Formula & Space group & System & measured & Theory & Remark & Result \\
\hline
CaMoO3 (calcium molybdenum oxide) & Cmcm, orthorhombic & -3% biaxial strain parallel to (001) & - & DFT (PBEsol) & - & DOS within ~0.2 eV of E_F 0.409 states/eV per atom; average of the two in-plane principal stresses (tension taken as positive) -12.07 GPa \\
ordered In0.5Ga0.5Se & - & 2D form & - & DFT (PBEsol) & doubtful & electron affinity 4.44 eV \\
Fe8Co7Ni intermetallic & P4/mmm, tetragonal & - & - & WC & - & magnetization M 2.23 μB per atom \\
MgCd4ZnS6 (magnesium cadmium zinc sulfide) & P3m1, trigonal & -1.2% biaxial strain parallel to (10-10) & - & vdW-DF2 & - & harmonic mean of the directional hole effective masses 0.483 m₀ \\
Ge3C & P-4m2, tetragonal & - & - & revPBE & doubtful & DOS within ~0.2 eV of E_F 0.101 states/eV per atom \\
K2LiVS4 & Fddd & - & - & DFT (PBEsol) & - & conduction-band effective mass 1.58 m₀ \\
Hf2ZrCN2 & Imm2, orthorhombic & - & - & PET-OMat-S (machine-learned potential) & - & E_form -1.58 eV per atom \\
Li4CaMgSi2 (lithium calcium magnesium silicide) & R3m, rhombohedral & +2% biaxial strain parallel to (0001) & - & DFT (r2SCAN) & - & calculated band-gap energy 0.32 eV \\
SnZnO2 (tin zinc oxide) & P4mm, tetragonal & - & - & SevenNet-0+D3(BJ) (machine-learned potential) & doubtful: it relaxed to a cell whose proportions differ from the given one's by over 8% & elastic stiffness coefficient c11 82.09 GPa; elastic stiffness coefficient c12 61.21 GPa; elastic stiffness coefficient c13 8.39 GPa; elastic stiffness coefficient c33 34.28 GPa; elastic stiffness coefficient c44 -3.62 GPa \\
WMoS4 & - & sheet & - & GLLB-SC & - & conduction-band effective mass 0.40 m₀ \\
ZrN (zirconium mononitride) & Fm-3m, cubic & at the lattice parameters of TiN & unstrained ZrN (cubic rocksalt, Fm-3m): bulk modulus = 249 GPa & DFT (PBEsol) & - & B_0 669 GPa \\
ZrO2 & Pca21 & - & ZrO2 (monoclinic, P21/c): highest zone-centre phonon = 753 cm⁻¹ (powder, Raman spectroscopy) & RPBE & without LO-TO splitting & highest phonon wavenumber at q = 0 (without LO–TO splitting) 689 cm^-1 \\
Cd3STe2 & I-4m2 & +2% biaxial strain in the (100) plane & - & Stillinger-Weber (force field) & - & volume per atom 31.5 Å³ per atom \\
Pb2SnTiO6 (lead tin titanium oxide) & P4mm, tetragonal & ε_[100] = -2%, uniaxial & - & DFT (PBEsol) & - & calculated direct band gap 2.178 eV \\
Ni5Ge3 & C2/c & +2% uniaxial strain along [001] & - & PET-OMAD-S (machine-learned potential) & - & volume per atom 12.0 Å³ per atom \\
Hg3Zn2SeTe4 & R3m & -0.5% biaxial strain in the (0001) plane & - & PET-OMAD-S+D3(BJ) (machine-learned potential) & - & volume per atom 29.4 Å³ per atom \\
TaW3Ag intermetallic & Cm, monoclinic & ε_[001] = +2%, uniaxial & - & DFT (PBEsol) & - & volume per atom 16.3 Å³ per atom \\
AgCuSe (silver copper selenide) & Cmcm, orthorhombic & under 20 GPa & AgCuSe (Pmmn) at ambient pressure: volume = 17.57 Å³/atom (diffraction) & PET-OMat-S+D3(BJ) (machine-learned potential) & - & volume per atom 14.0 Å³ per atom \\
SnGe2S3 & Cm, monoclinic & - & - & DFT (PBEsol) & doubtful: it relaxed to a cell whose proportions differ from the given one's by over 8% & Voigt–Reuss–Hill shear modulus 24.12 GPa; E_VRH 60.91 GPa; Voigt-Reuss-Hill Poisson ratio ν_VRH 0.263; longitudinal acoustic velocity (polycrystalline average) 4.026 km s⁻¹; transverse elastic wave velocity in the polycrystal 2.284 km s⁻¹ \\
TiV3O6 (titanium vanadium oxide) & R3, rhombohedral & -0.5% biaxial strain parallel to (0001) & - & DFT (PBEsol) & - & magnetization M 0.12 μB per atom \\
Cd2CrMoO8 (cadmium chromium molybdenum oxide) & I-4m2, tetragonal & - & - & DFT (r2SCAN) & doubtful & harmonic mean of the directional hole effective masses 3.573 m₀ \\
ordered W0.75Mo0.25S2 & Pmm2, orthorhombic & +0.8% biaxial strain parallel to (010) & W0.75Mo0.25S2 (alloy, P63/mmc): band gap = 2.27 eV (1 layer, 300 K, scanning tunnelling spectroscopy) & HSE06@PBE & - & calculated direct band gap 2.016 eV \\
Ta4WC5 (tantalum tungsten carbide) & R-3m, rhombohedral & +0.75% biaxial strain parallel to (0001) & - & DFT (r2SCAN) & - & calculated band-gap energy 0.00 eV \\
Zr4Nb2CN5 & P-3m1 & - & - & MS2 & - & DOS within ~0.4 eV of E_F 0.270 states/eV per atom \\
ScCuCo2S4 (scandium copper cobalt sulfide) & P4/mmm, tetragonal & - & - & SCAN & doubtful & volume per atom 15.9 Å³ per atom \\
CsAuCuBr3 (cesium gold copper bromide) & Ama2, orthorhombic & at the lattice parameters of CsAuCuI3 & - & HSE06+D3(BJ) & - & calculated band-gap energy 2.23 eV \\
K2SrH2Br2 & P4/mmm, tetragonal & under 2 GPa & - & PBE+D3 & - & volume per atom 28.3 Å³ per atom \\
Hf5TiN6 & P4/mmm & +2% uniaxial strain along [100] & - & DFT (PBEsol) & - & volume per atom 11.1 Å³ per atom \\
BiRuFe2O6 (bismuth ruthenium iron oxide) & R3, rhombohedral & - & - & PET-OMat-S (machine-learned potential) & not the ground state; without LO-TO splitting & highest phonon wavenumber at q = 0 (without LO–TO splitting) 518 cm^-1 \\
ordered W0.5Mo0.5 & Cmmm, orthorhombic & +2% biaxial strain parallel to (001) & - & DFT (LDA) & - & E(ε) − E(0) 17.62 meV per atom; average of the two in-plane principal stresses (tension taken as positive) 9.282 GPa \\
HfPtS4 & P2/m & +2.4% biaxial strain in the (100) plane, other dimensions held & - & DFT (LDA) & - & calculated band-gap energy 0.51 eV \\
PdO2 & I41/amd & - & - & DFT (PBE) & - & DOS within ~0.2 eV of E_F 0.558 states/eV per atom \\